First-principles data

hybrid DFT (HSE06) run on ZrFeRhGa [F-43m], +1.5% biaxial strain in the (001) plane (remark: doubtful) finished: calculated E_g^dir = 0.716 eV
hybrid DFT (HSE06) run on Hf2Si [I4/mcm], -1.2% biaxial strain in the (001) plane (remark: without LO-TO splitting) finished: ω_max(Γ) = 360 cm⁻¹
OFR2 run on TiInSb [P4/nmm] finished: volume = 21.4 Å3/atom
hybrid DFT (HSE06) run on Sr2Zr3O8 [C2/m] finished: calculated E_gap = 5.56 eV
DFT (r2SCAN) run on HfSi5C6 [R3], +1.5% biaxial strain in the (0001) plane finished: volume = 11.4 Å3/atom
DFT (r2SCAN) run on NiAs-type PtSn [P63/mmc], +1.6% biaxial strain in the (11-20) plane finished: volume = 20.5 Å3/atom [measured: unstrained PtSn (P63/mmc): volume = 19.91 Å³/atom (diffraction)]
SCAN+rVV10 run on Rb2LaScS4 [P-3m1] (remark: doubtful) finished: directionally averaged hole effective mass (harmonic mean) = 2.187 m_e
PET-OMat-S+D3(BJ) (machine-learned potential) run on CBrN [Pmmn] finished: volume = 22.2 Å3/atom
DD-r2SCANH run on TiSiC2 [P63mc], -1.5% biaxial strain in the (10-10) plane finished: calculated E_gap = 1.55 eV
PET-OMat-S (machine-learned potential) run on LiIn5 [P4/mmm] finished: lowest ω_opt(Γ) (< 0 if imaginary) = 14.07 cm⁻¹
DFT (r2SCAN) run on Ir2CuTa [Fm-3m] finished: electronic DOS in a window of about ±0.2 eV centered on the Fermi energy = 0.184 states/eV per atom, average v_F = 4.392 10⁵ m/s
optPBE-vdW run on InAl3PSb3 [R3m] finished: lowest ω_opt(Γ) (< 0 if imaginary) = 39.06 cm⁻¹
DFT (r2SCAN) run on ScRhCu2 [P4/mmm] finished: phonon-limited basal-plane resistivity at 300 K = 10.15 micro-ohm cm, phonon-limited electrical resistivity ρ_c at 300 K = 13.57 micro-ohm cm, electronic MFP λ_e (T = 300 K) = 28.10 nm
r2SCANh run on MgSe [P3m1] finished: calculated E_gap = 3.86 eV [measured: MgSe (zinc blende, F-43m): band gap = 4.05 eV (300 K)]
PBEsol+D3 run on BaAu2SiSe4 [I222] finished: conduction-band effective mass = 0.26 m_e
HISS run on CdThF6 [Fm-3m] finished: calculated E_gap = 8.42 eV
DFT (r2SCAN) run on Zn2GeO4 [Cmmm] finished: volume = 10.4 Å3/atom [measured: Zn2GeO4 (R-3): volume = 13.41 Å³/atom (diffraction)]
PBEsol+D3(BJ) run on Cs4HFBr2 [P2/m] finished: calculated E_gap = 3.17 eV
BEEF-vdW run on TaCuAl [Imma] finished: electronic DOS in a window of about ±0.2 eV centered on the Fermi energy = 0.550 states/eV per atom
hybrid DFT (HSE06) run on Mo3Al [Immm] finished: lowest ω_opt(Γ) (< 0 if imaginary) = 176.6 cm⁻¹
DFT-PBEsol run on Ag2Al2Se2TeS [P1] finished: volume = 24.4 Å3/atom
PET-OMat-S (machine-learned potential) run on Mg2GaSi [Amm2] finished: volume = 19.5 Å3/atom
hybrid DFT (HSE06) run on YMoN3 [Pmc21] finished: cell length a = 3.524 Å, lattice constant b = 5.932 Å, unit-cell parameter c = 6.157 Å, D_calc = 5.854 g/cc, average nearest-neighbor distance ⟨d_NN⟩ = 1.918 Å
HSEsol run on Mo3Al5 [Fmm2], on the lattice of Ti3Al5 finished: electronic DOS in a window of about ±0.2 eV centered on the Fermi energy = 0.307 states/eV per atom